DFT results

With DFT-LDA, we obtain for VWS₄ (space group #187) (remark: doubtful: it includes the strain energy of another functional's geometry) an enthalpy of formation of -1.05 eV per atom. Calculations on ordered InP₀.₅As₀.₅ (space group #216) with GFN1-xTB (tight binding) yield a cell volume per atom of 27.2 A^3/atom. With DFT-LDA, we obtain for ordered In₀.₂₅Ga₀.₇₅Sb (space group #160) (remark: doubtful: it includes the strain energy of another functional's geometry) an enthalpy of formation of -0.09 eV per atom. With PET-MAD-S 1.6 (machine-learned potential), we obtain for Ga3P2As (space group Imm2) a polycrystalline shear modulus in the Voigt-Reuss-Hill approximation of 45.97 GPa, an isotropic Young's modulus in the Voigt–Reuss–Hill (VRH) scheme of 113.7 GPa, a VRH Poisson's ratio of 0.237, a Vickers hardness (empirical model) of 6.941 GPa, a polycrystalline longitudinal sound velocity of 5.413 km s⁻¹ and a polycrystalline transverse sound velocity of 3.179 km s⁻¹. Calculations on tungsten mononitride (space group #186) ([0001], [11̄00] shear strain component = +3%) with GGA-PBE yield a density of states within about 0.2 eV of the Fermi energy of 0.690 states/eV per atom and a Fermi velocity averaged over the Fermi surface of 3.789 10⁵ m/s. Calculations on Rb₄PtNiH₄ (space group #123) with GGA-PBE (remark: doubtful: it includes the strain energy of another functional's geometry) yield an enthalpy of formation of -0.10 eV per atom. With HSE, we obtain for ordered Sc₀.₅In₀.₅N (space group #156) a calculated Eg^dir of 2.507 eV. Calculations on B20 ruthenium monosilicide with PET-OMAD-S (machine-learned potential) (remark: without LO-TO splitting) yield a highest Γ-point phonon frequency of 434 cm-1. Calculations on Ti₃GeO₈ (space group #156) with GGA-PBEsol yield a me* of 1.33 m_e. With HSE, we obtain for La₂GeSiO₇ (space group #8) (same cell size and shape as In₂GeSiO₇) a calculated band gap Eg of 6.07 eV. With rev-vdW-DF2, we obtain for HfPtS2Te2 (space group Pm) (+2% biaxial strain in the (001) plane) an energy difference ΔE with respect to the unstrained lattice of 3.792 meV atom⁻¹ and a ⟨σ∥⟩ (tension positive) of 1.373 GPa. Calculations on Ge₂SnSiO₈ (space group #47) with SevenNet-0 (machine-learned potential) yield an enthalpy of formation of -1.79 eV per atom. With GGA-PBE, we obtain for a free-standing 2D crystal of HgBiSe₂S an IP of 5.18 eV. With GGA-PBE, we obtain for LiCuF₂ (space group #123) an enthalpy of formation of -1.78 eV per atom. Calculations on Na₃V₃O₈ (space group #164) with PBE+U yield an a-axis lattice constant of 5.621 Å and a unit-cell parameter c of 6.881 Å. Calculations on Cu₂NiAg (space group #216) (P = 10 GPa) with GGA-PBE yield an a-axis lattice constant of 5.830 Å, a calculated density of 9.842 g/cm^3 and a ⟨dNN⟩ of 2.525 Å. With PBE+D3(BJ), we obtain for alpha-tin monoxide (space group #129) (-2.25% equibiaxial strain in (001), other strain components zero) a ⟨dNN⟩ of 2.219 Å, a shortest Sn–neighbor distance in the first coordination shell of 2.219 Å and a distance from Sn to its farthest first-shell neighbor of 2.219 Å. Calculations on AuGa₃ (space group #38) (+3% (001) biaxial strain) with GGA-PBE yield a calculated band gap Eg of 0.00 eV. Calculations on ordered Ge₀.₁₂₅Si₀.₈₇₅ (space group #35) with GGA-PBE yield a calculated band gap Eg of 0.18 eV. Calculations on ordered Si₃.₅Ge₀.₅C₃ (space group #160) (P = 1.5 GPa) with r2SCAN+rVV10 yield a calculated band gap Eg of 0.00 eV. With SevenNet-l3i5 (machine-learned potential), we obtain for hafnium diboride (space group #191) (same cell size and shape as TiB₂) a K0 of 422 GPa. Measurements on unstrained HfB2 (P6/mmm) find a bulk modulus of 222 GPa. Calculations on RhCo (space group #166) with DFT-LDA (remark: doubtful) yield a cell volume per atom of 11.8 A^3/atom. Calculations on lithium oxide (space group #224) with r²SCAN yield a cell volume per atom of 11.9 A^3/atom. When Li2O (Fm-3m) is measured, the volume is 8.18 Å³/atom (diffraction). Calculations on ordered Cd₀.₂₅Zn₀.₇₅O (space group #38) (+0.5% (001) biaxial strain) with GGA-PBE (remark: doubtful: the gap is so narrow that the bands may be inverted) yield a me* of 0.06 m_e. With DFT-LDA, we obtain for In₂YAlN₄ (space group #40) a hole effective mass mh* harmonically averaged over directions of 3.177 m_e and a ΔE vs. I4̄ order of 9.754 meV atom⁻¹. With Stillinger-Weber (force field), we obtain for a free-standing 2D crystal of molybdenum disulfide a mean 2D Young's modulus of 97.72 N/m. With r²SCAN, we obtain for B27 titanium monosilicide (+2.4% (001) biaxial strain) an energy difference ΔE with respect to the unstrained lattice of 15.99 meV atom⁻¹ and a ⟨σ∥⟩ (tension positive) of 7.159 GPa. With GGA-PBEsol, we obtain for BaCrSb2 (space group I4/mmm) a density of states within about 0.2 eV of the Fermi energy of 0.761 states/eV per atom and a maximum local spin moment of 3.224 μ_B. Calculations on YLuO₃ (space group #156) (+2% equibiaxial strain in (112̄0), other strain components zero) with HSE06@PBE yield a calculated band gap Eg of 5.64 eV. Calculations on ordered Hf₀.₇₅Ti₀.₂₅O₂ (space group #10) (P = 3 GPa) with HSE yield a calculated band gap Eg of 3.84 eV. With TPSS, we obtain for Mn₃AlC (space group #221) (without spin polarization) a density of states within about 0.4 eV of the Fermi energy of 1.561 states/eV per atom. Calculations on Hg₆SSe₅ (space group #146) with r²SCAN yield a cell volume per atom of 29.0 A^3/atom.